Calculated properties

Task: estimate the r2SCAN result for HfNi₂Ga in Immm, #71.
Answer: volume 13.7 Å³ per atom
As measured, HfNi2Ga (Fm-3m) has a volume of 13.81 Å³/atom (diffraction).

Task: estimate the PBEsol result for TiN in P6₃/mmc, #194.
Answer: volume 9.6 Å³ per atom
As measured, TiN (Fm-3m) has a volume of 9.49 Å³/atom (diffraction).